Calculated properties

As measured, Mg3(PO4)2 (P21/c) has a formation enthalpy of -3780.7 kJ/mol (298 K). MACE-MPA-0 (a learned potential that was trained on PBE), at its own relaxed structure and not DFT's gives farringtonite Mg3(PO4)2 an E_form of -2.59 eV/atom.
revPBE gives perovskite RbMnF3 (space group Pm-3m) a Mn spin moment of 4.23 Bohr magnetons.
r2SCAN+D3 gives RbTiO(PO4) (space group Pna21, orthorhombic) an E_form of -2.87 eV/atom.
Measurements on Y3Sc2Al3O12 (Ia-3d) find a band gap of 6.0 eV (garnet, 298 K). r2SCANh predicts that Y3Sc2Al3O12 garnet has a calculated E_gap of 5.88 eV.
revTPSS predicts that trippkeite (CuAs2O4) has an E_form of -0.97 eV/atom.
When ZrS2 (P-3m1) is measured, the highest zone-centre phonon is 335 cm⁻¹ (Raman at room temperature). OFR2 gives 1T-ZrS2 (remark: without LO-TO splitting) a highest phonon wavenumber at q = 0 (without LO–TO splitting) of 329 cm⁻¹.
As measured, TbPO4 (I41/amd) has a = 6.942, c = 6.064 Å (diffraction). revPBE gives xenotime TbPO4 a cell parameter a of 7.073 Å and a c lattice constant of 6.104 Å.
When SrH2 (Pnma) is measured, the formation enthalpy is -177 kJ/mol. r²SCAN predicts that cotunnite-type SrH2 (space group Pnma, orthorhombic) has an E_form of -0.66 eV/atom.
Measurements on Na2In2SiS6 (Cc) find a band gap of 3.27 eV (monoclinic). G0W0@PBE predicts that Na2In2SiS6 (space group Cc) (on the r2SCAN structure) has a calculated E_gap of 3.88 eV.
In experiments on KF (Fm-3m), the band gap is 10.7 eV (rocksalt). DD-RSH-CAM gives B1 KF (geometry optimized with r2SCAN) a calculated min. direct gap of 12.74 eV.
In experiments on Bi2Ge3O9 (P63/m), a = 7.006, c = 9.786 Å (diffraction). LAK gives Bi2Ge3O9 (space group P63/m) a cell parameter a of 7.066 Å and a c lattice constant of 10.064 Å.
B3LYP predicts that cubic Laves phase HoIr2 has an E_form of -1.01 eV/atom.
PBE gives SrCu2O2 (space group I41/amd) a mean atomic volume of 15.2 Å³/atom.
LAK predicts that Ni2NbAl (space group Fm-3m, cubic) has a net magnetic moment μ of 0.00 μB/atom.
In the lab, Nb5Si3 (I4/mcm) shows a formation enthalpy of -452.2 kJ/mol. optB86b-vdW gives Nb5Si3 (space group I4/mcm, tetragonal) an E_form of -0.67 eV/atom.
In the lab, SnSe (Pnma) shows a = 11.501, b = 4.153, c = 4.445 Å (orthorhombic Pnma layered, 295 K, earlier experimental crystal structure, on the paper's own axes). PBE0 predicts that alpha-SnSe has a cell parameter a of 11.681 Å, a lattice parameter b of 4.134 Å and a c lattice constant of 4.635 Å.